First-principles data

DFT-r2SCAN run on rhombohedral ZnAl₄As₄Se in R3m finished: atomic volume = 22.9 Å³ per atom
DFT-r2SCAN run on tetragonal Mg₃ZnTe₄ in I-42m finished: atomic volume = 32.5 Å³ per atom
r²SCAN+rVV10 run on monoclinic SnGeO₂F₄ in P2₁/c finished: atomic volume = 11.0 Å³ per atom
DFT-r2SCAN run on trigonal Nb₂Al₂C in P-3m1 finished: atomic volume = 15.1 Å³ per atom
DFT-r2SCAN run on monoclinic Mn₅Fe₅Ga₂ in C2/m finished: atomic volume = 13.0 Å³ per atom
DFT-r2SCAN run on monoclinic Mg₄Zr₄Ta₂Mo₆In₂C₉ in C2/m finished: atomic volume = 14.4 Å³ per atom
DFT-r2SCAN run on μ-Ta₇Ni₆ finished: atomic volume = 14.2 Å³ per atom
DFT-r2SCAN run on hexagonal CaAl₃C₂N in P6₃/mmc finished: atomic volume = 12.1 Å³ per atom
r²SCAN+U+rVV10 run on Hg2Co12Si16O41Cl8 in Cm finished: atomic volume = 13.6 Å³ per atom
DFT-r2SCAN run on trigonal Hf₉Ga₂C₆ in P-31m finished: atomic volume = 15.4 Å³ per atom
DFT-r2SCAN run on MgAl6GeP8 in Pmn21 finished: atomic volume = 20.9 Å³ per atom
DFT-r2SCAN run on triclinic GdAg₇V₈O₈F₃₂ in P1 finished: atomic volume = 12.9 Å³ per atom
DFT-r2SCAN run on HfTi2Hg2C2 in R-3m finished: atomic volume = 15.2 Å³ per atom
DFT-r2SCAN run on tetragonal Ba₂La₂Cu₂Ti₂O₁₁ in P4/mmm finished: atomic volume = 12.9 Å³ per atom
r²SCAN+D4 run on trigonal Sb₄As₂Te₃ in P-3m1 finished: atomic volume = 29.6 Å³ per atom
DFT (LDA) run on orthorhombic TiNbB₄ in Pmmm finished: atomic volume = 8.6 Å³ per atom
DFT-r2SCAN run on tetragonal VBO₄ in I4₁/amd finished: atomic volume = 7.9 Å³ per atom
r²SCAN+rVV10 run on monoclinic InSbO₂F₄ in P2₁/c finished: atomic volume = 12.7 Å³ per atom
r²SCAN+U run on triclinic Ni₅Cr₂O₈ in P-1 finished: atomic volume = 9.6 Å³ per atom
DFT-r2SCAN run on orthorhombic Ta₂SiB₃ in Cmcm finished: atomic volume = 10.3 Å³ per atom
r²SCAN+U run on monoclinic Mn₂CrSbO₆ in P2₁ finished: atomic volume = 11.4 Å³ per atom; vs measured: Mn2CrSbO6 (P21/c): volume 10.63 Å³/atom (300 K, diffraction)
HSEsol run on pyrite-type CdS₂ in Pa-3 finished: atomic volume = 20.6 Å³ per atom
DFT-r2SCAN run on double perovskite Ca₂GaNbO₆ finished: atomic volume = 11.5 Å³ per atom
DFT-r2SCAN run on monoclinic K₂NaSbO₄ in P2/c finished: atomic volume = 14.8 Å³ per atom
DFT-r2SCAN run on rhombohedral KBiO₃ in R-3c finished: atomic volume = 14.6 Å³ per atom
r²SCAN+rVV10 run on Cs6SbTe5O11F7 in P-1 finished: atomic volume = 21.4 Å³ per atom
DFT-r2SCAN run on orthorhombic TiTlB in Cmcm finished: atomic volume = 16.2 Å³ per atom
r²SCAN+U+rVV10 run on Cu2V2O7 in P-1 finished: atomic volume = 12.7 Å³ per atom; vs measured: volume 12.24 Å³/atom (diffraction)
DFT-r2SCAN run on cubic Ca₃Pt₄Ge₁₃ in Pm-3n finished: atomic volume = 18.8 Å³ per atom
DFT-r2SCAN run on hcp Fe in P6₃/mmc finished: atomic volume = 12.2 Å³ per atom; vs measured: Fe (Im-3m): volume 11.64 Å³/atom (10 K, diffraction)
DFT-r2SCAN run on columbite-type NiNb₂O₆ finished: atomic volume = 11.1 Å³ per atom; vs measured: volume 11.09 Å³/atom (diffraction)
r²SCANh run on Mg11InSe4S8 in P1 finished: atomic volume = 24.1 Å³ per atom